Calculated properties

Formula; Symmetry; Case; lab value; Functional; Remark; Result
MgTiIn2; P4/mmm; -; -; DFT (r2SCAN); -; formation energy from the elements -0.22 eV per atom
Sr3Ca3Ru4O14; P1; -; -; DFT (r2SCAN); -; mean atomic volume 12.6 Å³/atom
K2Pb2O3; I213; -; -; at 0 K, r2SCAN+rVV10; -; "largest clamped electro-optic coefficient 0.50 pm/V; maximum clamped electro-optic figure of merit n³r 5.3 pm/V; best-direction ratio of clamped n³r to the dielectric constant along the field 0.55 pm/V"
Ba3IrO6; C2/m; -; -; DFT (r2SCAN); without LO-TO splitting; highest optical phonon frequency at Γ 722 cm^-1
strontium nitride; Ia-3; -; -; DFT (r2SCAN); -; "shear modulus G 24 GPa; elastic modulus (E) 62 GPa"
Ti4AgIn; Cmmm; -; -; DFT (r2SCAN); -; "ρ(300 K) for 8 nm × 8 nm wire (r2SCAN, SOC-corrected where applicable) 57.2 μΩ cm; r2SCAN Drude scattering time τ of electrons at 300 K, including any SOC correction 13.0 fs; phonon-limited resistivity at 77 K from the Ziman formula (r2SCAN, including any spin-orbit correction) 4.33 μΩ cm; unscreened plasma frequency (r2SCAN, spin-orbit corrected where applicable) 3.30 eV; phonon-limited (1/ρ)(dρ/dT) at T = 300 K 0.378 % per K; resistivity anisotropy ρ_max/ρ_min (r2SCAN, with any spin-orbit correction) 1.04"
Sr3Sb2Te2S4; R-3m; -; -; r2SCAN+rVV10; -; "shear modulus G 24 GPa; elastic modulus (E) 60 GPa"
TiV2C; P4/nmm; -; -; DFT (PBEsol); -; net magnetization 0.00 μB per atom
wolframite-type ScTaO4; P2/c; temperature: 300; -; hybrid DFT (HSE06); -; lattice thermal conductivity along the c axis at 300 K (BTE, HSE06) 12.04 W/(m·K)
rock-salt ZnS; Fm-3m; -; -; DFT (r2SCAN); -; net magnetization 0.00 μB per atom
Sc5Sn3; P63/mcm; -; -; DFT (r2SCAN); the magnetic order is undecided; "maximum local magnetic moment 0.04 Bohr magnetons; magnetisation μ_0M 0.02 T; magnitude of the spin polarization at the Fermi level 1 %; FM stabilisation energy against the most favourable competing order 0.0 meV per magnetic atom"
Na2HgGeTe4; I-42m; -; -; DFT (r2SCAN); -; computed Kane energy parameter of the lowest vertical band-to-band transition 0.44 eV
Cu4TeS3; Pmn21; -; -; Boltzmann equation in r2SCAN; -; "proportion of the phonon thermal conductivity due to interband tunnelling at 300 K in r2SCAN 3.30 %; mean phonon Γ/ω (r2SCAN, 300 K) 1.9 %"
delafossite AgInO2; R-3m; -; -; hybrid DFT (HSE06); or more; min[E_CB2(k) − E_CB1(k)] for k near the CBM (HSE06) 3 eV
Au2ZnAl2; Pmmn; -; -; DFT (r2SCAN); -; mean atomic volume 17.2 Å³/atom
BaNd2ZnS5; I4/mcm; -; -; DFT (r2SCAN); -; highest principal lattice thermal conductivity (LTC) at 300 K from an r2SCAN phonon BTE calculation 1.43 W/(m·K)
strontium cyanate; Cc; -; -; hybrid DFT (HSE06); -; computed VBM–CBM gap 5.45 eV
LiGeBO4; I-4; -; volume 9.99 Å³/atom (diffraction); DFT (r2SCAN); -; mean atomic volume 10.0 Å³/atom
Ba2NiOsO6; P-3m1; -; volume 13.36 Å³/atom (diffraction); DFT (r2SCAN); -; mean atomic volume 13.3 Å³/atom
CuGa5Se4S4; P-42m; -; -; DFT (r2SCAN); -; high-frequency dielectric constant ε_∞ (r2SCAN) 6.94
Ba3BiN; P63/mmc; -; -; hybrid DFT (HSE06); -; "computed smallest direct gap 1.47 eV; theoretical density 6.14 g/cm3; formation energy with respect to competing phases -115 meV per atom"
ZrMo7; P4/mmm; (001) surface plane; -; DFT (PBEsol); -; surface energy 3.15 J m⁻²
γ-Fe2SiO4; Fd-3m; -; formation enthalpy -1472 kJ/mol, or -2.179 eV/atom (298.15 K); r2SCAN+U; -; formation energy from the elements -2.19 eV per atom
YZnPO; P4/nmm; -; -; hybrid DFT (HSE06); -; computed VBM–CBM gap 2.04 eV